First-principles data

At the r²SCAN level, Ce2Ni21B6 in Fm-3m shows an E_form of -0.31 eV atom⁻¹. At the r2SCAN+rVV10 level, hexagonal Hf3TiBi5 in #193 shows a mean atomic volume of 24.1 Å³ per atom. At the HSE06 level, tetragonal KNiAuF6 in #119 shows a largest atomic magnetic moment of 1.69 μ_B, a μ_0M_s of 0.00 T and a magnetic energy difference ΔE = E_other − EFM (lowest-energy other order) of -5 meV per magnetic atom. At the r2SCAN+rVV10 level, La2CdPtO6 in P21/c shows a theoretical density of 8.35 g/cm³, a decomposition energy (negative if stable) of -30 meV per atom and a crystal binding energy relative to isolated atoms of 5.73 eV atom⁻¹. At the r2SCAN+rVV10 level, hexagonal HgTaS2 in #187 shows a magnetic moment per atom of 0.00 μ_B/atom. According to HSEsol, tetragonal CsAgSe in #129 has an E_form of -0.77 eV atom⁻¹. According to r2SCAN+rVV10, Bi2Te3-type diindium tritelluride has a mean atomic volume of 30.9 Å³ per atom. In experiments on In2Te3 (F-43m), the volume is 35.18 Å³/atom (diffraction). At the r²SCAN level, LaIr2B2 in I4/mmm shows a mean atomic volume of 15.6 Å³ per atom.